According to LDA, the (100) surface of In5P2AsSb2 in Imm2 (4.4 Å film) (remark: doubtful: it includes the strain energy of another functional's geometry) has a surface energy of 0.5 J/m2.

In experiments on Ag2BiO3 (Pnn2), the optical gap is 1.25 eV (roughly, at an unstated temperature, by spectroscopic ellipsometry, on a polycrystal). According to HSEsol, Ag2BiO3 in Pnn2 (remark: doubtful) has a calculated widest gap near the Fermi level of 1.833 eV.